Computed values

| compound | space group | system | functional | remark | result | observed |
|---|---|---|---|---|---|---|
| LaThS2 | R-3m | - | r2SCAN | - | shear modulus 41 GPa; Young's modulus 108 GPa | - |
| Li2TiO3 | C2/m | - | r2SCAN | - | volume 8.8 Å³ per atom | Li2TiO3 (C2/c): volume = 8.86 Å³/atom (diffraction) |
| Li<sub>3</sub>B<sub>2</sub>O<sub>4</sub>F | C2/c | - | r2SCAN | - | formation energy -2.64 eV per atom | - |
| Cr<sub>5</sub>O<sub>9</sub>Cl<sub>6</sub> | Pm | - | r2SCAN+rVV10 | - | formation energy -1.63 eV per atom | - |
| KNiCl<sub>3</sub> | Pm-3m | element: Ni | r2SCAN+U+V (U and V by linear response) | - | largest moment of an atom by r2SCAN+U+V 1.73 μB | - |
| K15Gd2Bi3 | P-3m1 | - | r2SCAN | - | formation energy -0.23 eV per atom | - |
| TiRe2Os | Cmcm | - | r2SCAN | - | magnetic moment 0.00 μB per atom | - |
| As<sub>5</sub>Te<sub>7</sub>I | Cm | - | r2SCAN+D3 | - | formation energy 0.00 eV per atom | - |
| CsPdF<sub>4</sub> | Imma | - | r2SCAN | - | density 4.98 g/cm³; energy above competing phases 32 meV/atom; cohesive energy 3.47 eV/atom | - |
| Th3P4-type U<sub>3</sub>Sb<sub>4</sub> | - | - | r2SCAN | the crystal is unstable | energy given off in reacting with ice 2.98 eV per molecule | - |
| BaCd(CO<sub>3</sub>)<sub>2</sub> | R-3c | - | r2SCAN | - | density 4.43 g/cm³; energy above competing phases 29 meV/atom; cohesive energy 5.49 eV/atom | - |
| RbRhS2 | R-3m | - | PBE | - | volume 21.4 Å³ per atom | - |